Calculated properties

G₀W₀@r2SCAN gives Cu2 S4 Sn1 Tl2 in Ibam (geometry optimized with r2SCAN) a theoretical band gap of 1.2 eV. Measurements on Cu2 S4 Sn1 Tl2 (Ibam) find a band gap of 1.4 eV (powder).
HSEsol predicts that covellite cupric sulfide in P6_3/mmc has a theoretical band gap of 0.0 eV.